Computed values

[PBE+D3(BJ)] BiVS4 [P2/m], +1.5% uniaxial strain along [010], other dimensions held: magnetic moment = 0.03 μB/atom
[PBE] CoPd [R-3m], +1.5% uniaxial strain along [0001]: lattice constant a = 2.671 Å, lattice constant c = 13.08 Å, density = 10.19 g/cm³, mean distance to the nearest neighbour = 2.671 Å, shortest distance from Co to its first shell of neighbours = 2.671 Å, longest distance from Co to its first shell of neighbours = 2.671 Å
[PBE] Al3PAsSb [P3m1]: volume = 24.7 Å³/atom
[LDA] Mg2HgPAs [P3m1] (remark: without LO-TO splitting): highest zone-center phonon = 296 cm-1
[r2SCAN] CdP2 [I4122]: volume = 22.4 Å³/atom [experiment: CdP2 (Pna21): volume 23.07 Å³/atom (diffraction)]
[PBEsol] WIr3O8 [C2/m], +1.5% biaxial strain in the (100) plane, other dimensions held: density of states within about 0.4 eV of the Fermi level = 0.428 states/eV per atom
[HSE06] Cu2HgSiSe4 [I-4]: calculated band gap = 1.07 eV
[PBEsol] C15 ZrFe2 [Fd-3m] (remark: doubtful: it includes the strain energy of another functional's geometry): formation energy = -0.32 eV/atom [experiment: formation enthalpy -75 kJ/mol (298.15 K, value recommended from a review of earlier thermodynamic measurements)]
[PET-OMAD-S (machine-learned potential)] Ge3C [P3m1]: volume = 18.3 Å³/atom
[r2SCAN] 1T-CrSe2, +0.75% biaxial strain in the (0001) plane: density of states within about 0.2 eV of the Fermi level = 0.483 states/eV per atom, mean Fermi velocity = 4.795 10⁵ m/s, spin polarisation near the Fermi level = 51.83 %, largest spin moment on one atom = 2.855 μB
[PET-OMat-S (machine-learned potential)] In5AlAs6 [Cm], -1.5% uniaxial strain along [100]: energy relative to the unstrained cell = 1.453 meV/atom, uniaxial stress, positive in tension = -1.132 GPa
[MACE-MPA-0 (machine-learned potential)] TiSiO4 [P-3m1]: volume = 20.6 Å³/atom